Calculated properties

rhombohedral Mn₂Fe₄CdPb in R-3m was studied in LDA, where its theoretical energy gap equals 0.00 eV.
Measurements on Se (P3221) find a band gap of 1.86 eV. Within PBEsol, trigonal Se in P3₂21 (remark: doubtful: it relaxed to a cell whose proportions differ from the given one's by over 8%) is found to have a theoretical energy gap of 0.37 eV.
orthorhombic SrPbZr₂O₆ in Pmm2 (+1.6% biaxial strain in the (010) plane, other dimensions held) was studied in GW (G0W0 from PBEsol), where its theoretical energy gap equals 4.39 eV.
Within rev-vdW-DF2, hexagonal MoReS₄ in P-6m2 (at 2 GPa) is found to have a theoretical energy gap of 0.00 eV.
monoclinic ordered In₀.₅Sc₀.₂₅Al₀.₂₅N in Pm was studied in PBEsol, where its theoretical energy gap equals 0.98 eV.
Within HSE06@PBE, tetragonal ordered Mg₀.₅Zn₀.₅Te in P-4m2 is found to have a theoretical energy gap of 2.41 eV.
Within r2SCAN, tetragonal Ba₃Zr₃In₂C₂ in P-4m2 is found to have a theoretical energy gap of 0.00 eV.
Within LDA, trigonal Ag₃In in P-3m1 (+2.4% biaxial strain in the (0001) plane, other dimensions held) is found to have a theoretical energy gap of 0.00 eV.
tetragonal MgCuAsBr in P4/mmm was studied in PBE, where its theoretical energy gap equals 0.00 eV.
rhombohedral InAlO₃ in R3m was studied in HSE06@PBE, where its theoretical energy gap equals 2.01 eV.
Within HSE06@PBE, tetragonal SrLaGaO₄ in I4mm (+0.75% biaxial strain in the (110) plane) is found to have a theoretical energy gap of 5.24 eV.
Measurements on TiO2 (TiO2 (B), C2/m) find a band gap of 3.0 eV (n-type). TiO₂(B) in C2/m (+0.75% uniaxial strain along [010]) was studied in PBEsol, where its theoretical energy gap equals 2.74 eV.
NbMoN2 in P-3m1 (+3% biaxial strain in the (0001) plane) was studied in PW91, where its theoretical energy gap equals 0.00 eV.
Within PBE+D3(BJ), hexagonal TaMoS₂Se₂ in P-6m2 (-2.4% biaxial strain in the (0001) plane) is found to have a theoretical energy gap of 0.00 eV.
In experiments on SnSSe (alloy, P-3m1), the band gap is 1.59 eV (nanostructure, diffuse reflectance). Within r2SCAN+rVV10, Janus SnSSe is found to have a theoretical energy gap of 1.04 eV.
orthorhombic PdNi₆AuIn₄ in Pmm2 was studied in r2SCAN, where its theoretical energy gap equals 0.00 eV.
Within PBEsol, a 2D slab of GeYSbTe₄ (remark: doubtful: so small a gap may close between the k-points) is found to have a theoretical energy gap of 0.02 eV.
Ge3HfO8 in C2/m was studied in HSE06@PBE, where its theoretical energy gap equals 3.85 eV.
Al2B2N3As in P-6m2 (on the lattice of Al2B2N3P) was studied in LAK, where its theoretical energy gap equals 0.00 eV.
NbW2Al in Fm-3m was studied in AM05, where its theoretical energy gap equals 0.00 eV.
orthorhombic CoCu in Cmmm (at 10 GPa) was studied in LDA, where its theoretical energy gap equals 0.00 eV.
orthorhombic FeCoPdNi in Pmmm (-3% uniaxial strain along [100], other dimensions held) was studied in PBEsol, where its theoretical energy gap equals 0.00 eV.
Experiment gives unstrained PbS0.5Se0.5 (alloy, Fm-3m) a band gap of 0.33 eV (300 K). rhombohedral ordered PbS₀.₅Se₀.₅ in R-3m (+0.75% biaxial strain in the (0001) plane) was studied in PW91, where its theoretical energy gap equals 0.41 eV.
tetragonal CuAlO₂ in P4mm was studied in rSCAN, where its theoretical energy gap equals 0.00 eV.
When ZnSe0.5Te0.5 (alloy, F-43m) is measured, the band gap is 2.3 eV. Zn2SeTe in P-4m2 was studied in GW (G0W0 from PBE), where its theoretical energy gap equals 1.61 eV.
Measurements on SnO2 (P42/mnm) find a band gap of 3.6 eV (n-type). rutile SnO₂ in P4₂/mnm was studied in PBE, where its theoretical energy gap equals 0.96 eV.
Within PBEsol, a sheet of WMoS2Te2 (+2% biaxial strain in its plane) is found to have a theoretical energy gap of 1.19 eV.
Measurements on Bi2O3 (P-421c) find a band gap of 2.58 eV (β, indirect). Within PBE+D3(BJ), Bi2O3 in P-421c is found to have a theoretical energy gap of 1.42 eV.
tetragonal TeMoSe₆ in P4/mmm was studied in r2SCAN+rVV10, where its theoretical energy gap equals 0.00 eV.
In experiments on unstrained BaFe2As2 (phase not stated), the band gap is 0 eV (a metal, no gap). Within PBE, ThCr2Si2-type BaFe₂As₂ (+1% uniaxial strain along [110]) (remark: doubtful) is found to have a theoretical energy gap of 0.00 eV.
trigonal ordered GaSe₀.₇₅S₀.₂₅ in P3m1 was studied in HSE06@PBE, where its theoretical energy gap equals 1.68 eV.
trigonal ordered In₀.₅Ga₀.₅As₀.₇₅P₀.₂₅ in P3m1 was studied in WC, where its theoretical energy gap equals 0.00 eV.